| Formula | Space group | Case | observed | Functional | Remark | Result |
|---|---|---|---|---|---|---|
| Be2Ge2P3Bi | C2, no. 5 | - | - | DD-r2SCANH | - | calculated energy band gap 0.75 eV |
| Li2CdSnSe4 | I-42m | - | - | HSE06 | - | formation energy from the elements -0.91 eV/atom |
| SrMgZnN2 | I4mm, no. 107 | - | - | MACE-MPA-0 (machine-learned potential) | - | mean atomic volume 16.3 Å^3/atom |
| TiNb2RuN4 | P-3m1, no. 164 | on the lattice of TiMo2RuN4 | - | r2SCAN | doubtful | phonon-induced electrical resistivity parallel to the basal plane at 300 K 89.28 μΩ-cm; c-axis ρ_e-ph at 300 K 276.6 μΩ-cm; λ 1.804; electron mean free path at 300 K 1.397 nm |
| NdIr2 | Fd-3m, no. 227 | - | volume = 18.33 Å³/atom (diffraction) | rMS-RPBEl | - | mean atomic volume 18.1 Å^3/atom |
| TiMo7 | P4/mmm, no. 123 | - | - | SevenNet-0 (machine-learned potential) | - | formation energy from the elements -0.11 eV/atom |
| BaIr2Cu | R3m, no. 160 | -1.2% biaxial strain in the (0001) plane | - | r2SCAN | - | perpendicular strain ε_⊥ along the (0001) normal 0.431 % |
| Au5Si | P-62m, no. 189 | - | - | PET-OMat-S (machine-learned potential) | - | mean atomic volume 17.5 Å^3/atom |
| Rb2ThPbSeS3 | Pm, no. 6 | - | - | r2SCAN+SOC | - | m_e* 0.82 m_e |
| Ba2IrCu | R3m, no. 160 | - | - | LDA | - | DOS near E_F (about ±0.2 eV) 0.520 states/eV per atom; ⟨v_F⟩ 2.830 10⁵ m/s |
| Ag2Al | C2/m, no. 12 | - | - | r2SCAN+SOC | - | DOS near E_F (about ±0.2 eV) 0.281 states/eV per atom |
| ZrHfS3Se | P3m1 | - | - | DD-r2SCANH | - | calculated minimum direct band gap 2.014 eV |
| Hf6PtAl2 | P-62m, no. 189 | at 2 GPa | - | r2SCAN | - | relative volume change -1.487 % |
| HgAl2Se2Te2 | C2, no. 5 | - | - | DD-r2SCANH | - | calculated energy band gap 2.19 eV |
| BaAu2PbTe4 | I222, no. 23 | - | - | LDA | doubtful: it relaxed to a cell whose proportions differ from the given one's by over 8% | formation energy from the elements -0.43 eV/atom |
| CsKSe | F-43m, no. 216 | - | - | RPA@r2SCAN | - | formation energy from the elements -1.25 eV/atom |